Crystal	Symmetry	Case	Method	Remark	Calculated band gap [eV]	expt.
SiC	P6_3mc	+1% biaxial strain in the (0001) plane, other dimensions held	HSE06@PBE	doubtful: the k-mesh, or the interpolation on it, may be too coarse	2.86	unstrained SiC (phase not stated): band gap 3.1 eV (polytype with 50% hexagonality)
ZnSiP2	P3m1	-	r2SCAN+rVV10	-	0.00	ZnSiP2 (I-42d): band gap 2.07 eV (experimental pseudodirect gap quoted from Landolt-Börnstein)
Nb2Se3Te	P3m1	-	rSCAN	-	0.00	-
zinc-blende ZnSe	F-43m	-	GW (G₀W₀@LDA)	-	1.83	band gap 2.7 eV (zincblende, 298 K)
YAgCs2Cl6	Fm-3m	-	HSE06@PBE	-	5.48	-
Ge2ZrTiO6	P4mm	-	r2SCAN0	-	3.45	-
Sn2HfS3Se3	-	isolated sheet	HSEsol	-	1.18	-
In3AlSc2N6	C2/m	+3.38% shear strain between [100] and [010]	DFT-HSE06	-	2.99	-
HgS	P6_3mc	-	TPSS	-	0.00	HgS (hexagonal, P3121): band gap 2.0 eV (300 K)
K5Cl4I	R-3m	at 1 GPa	DFT-HSE06	-	4.83	-
Nb3Ta2CN4	P3m1	-	DFT-r2SCAN	-	0.00	-
In2YLaO6	P3m1	at 9 GPa	rSCAN	-	2.19	-
tetragonal rutile SnO2	-	-	HSE06@PBE	-	2.72	band gap 3.6 eV (tetragonal)
Ni2CoB3	Amm2	-	DFT-r2SCAN	-	0.00	-
Zn4BeS5	I-4m2	-	vdW-DF-cx	-	2.35	-
KSn3P3	Pnma	-3.6% uniaxial strain along [010], other dimensions held	DFT-PBEsol	-	1.19	-